Calculated properties

Co1 Fe6 Mn1 [Pmm2], under 16 GPa pressure; PBE; cell volume per atom: 9.7 A^3/atom
SrHgPBr [Pmm2], -2% uniaxial strain along [010]; PBE+D3(BJ); cell volume per atom: 28.6 A^3/atom
Li1 Na2 S3 [Amm2], (001) plane strained biaxially by +1%; PBEsol; cell volume per atom: 20.3 A^3/atom
Co6Pd [P-3m1]; PET-OMat-S (machine-learned potential); cell volume per atom: 11.6 A^3/atom
Mg2 Pb1 [P-3m1]; r²SCAN; cell volume per atom: 25.2 A^3/atom [experiment: Mg2 Pb1 (Fm-3m): volume = 26.38 Å³/atom (293 K, diffraction)]
YSc2AlN4 [C2]; PBEsol; cell volume per atom: 11.4 A^3/atom
Ni3Cu3Sn2 [R-3m], at 10 GPa; PBE; cell volume per atom: 12.9 A^3/atom
Al1 B2 [P6/mmm]; r²SCAN; cell volume per atom: 8.4 A^3/atom
Ba2 La1 O6 Ru1 [R-3]; PBEsol; cell volume per atom: 15.4 A^3/atom [experiment: Ba2 La1 O6 Ru1 (P-1): volume = 15.59 Å³/atom (diffraction)]
B1 Li1 Zn3 [P6/mmm], under 9 GPa pressure; MACE-MPA-0 (machine-learned potential); cell volume per atom: 12.7 A^3/atom
Cr1 N3 Nb1 Zr1 [Imm2]; PBEsol; cell volume per atom: 10.3 A^3/atom
Ga4 Li4 S1 Se7 [P3m1]; r2SCAN+D3(BJ); cell volume per atom: 22.7 A^3/atom